Simulation summary

* Ba₃NTe (010) surface (Cmcm): DFT (r2SCAN) electron work function 1.38 eV
* TaRuO₅ (P2₁/c): DFT (r2SCAN) formation energy per atom -2.03 eV atom⁻¹
* Ti₅Zn₂O₁₂ (C2/m): DFT (r2SCAN) formation energy per atom -2.96 eV atom⁻¹
* NaTa₁₁B₄Bi₂ (I4̄m2): DFT (r2SCAN) average surface energy of the equilibrium crystal shape 0.72 J/m^2, proportion of the equilibrium particle surface occupied by the dominant facet type 76 %, flatness of the equilibrium crystal habit 5.96, degree of elongation of the equilibrium particle shape 1, 5 nm particle formation energy -0.228 eV atom⁻¹
* 4H-MnSrO₃: r²SCAN+U incompressibility 140 GPa; vs measured: bulk modulus = 115.6 GPa (4-layer polytype, powder, synchrotron XRD in diamond anvil cell)
* Hf2GeSeS4 (R3m): hybrid DFT (HSE06) computed E_gap 1.01 eV
* GaGeAsO6 (P312): r²SCAN+rVV10 interband spacing to the next-higher band at the electron band edge 4.06 eV, minimum splitting between the top two valence bands near the VBM 0.25 eV, hole effective mass in the lightest direction 0.88 mₑ, maximum eigenvalue of the hole effective-mass tensor 12.1 mₑ, energy separation between the VBM and the opposite-spin valence band edge 0.00 eV, energy separation between the highest and second-highest valence bands at the VBM k-point 0.61 eV
* La12Ce4OTe31 (Cm): DFT (r2SCAN) formation energy per atom -1.62 eV atom⁻¹